Task: estimate the r²SCAN result for Mn8Ru (space group I4/mmm).
Answer: cell volume per atom 13.9 A^3/atom

Task: estimate the r2SCAN+rVV10 result for rhombohedral CeCs4Pm3S8 (space group No. 166).
Answer: cell volume per atom 30.6 A^3/atom

Q: What does r2SCAN+U give for rhombohedral Co2CsF9Ra2 (space group No. 160)?
A: The cell volume per atom is 15.9 A^3/atom.

Q: What does r²SCAN give for orthorhombic AlZn5 (space group No. 65)?
A: The cell volume per atom is 14.7 A^3/atom.

Q: What does r²SCAN give for monoclinic F4Li2Pd (space group No. 14)?
A: The cell volume per atom is 10.7 A^3/atom.

Task: estimate the r²SCAN result for tetragonal Ca8MgSr2 (space group No. 123).
Answer: cell volume per atom 45.0 A^3/atom

Q: What does r2SCAN+U give for orthorhombic MnSO4 (manganous sulfate) (space group No. 62)?
A: The cell volume per atom is 12.4 A^3/atom.
As measured, MnSO4 (Cmcm) has a volume of 12.09 Å³/atom (diffraction).

Task: estimate the r²SCAN result for rhombohedral B6BaPd12 (space group No. 166).
Answer: cell volume per atom 13.8 A^3/atom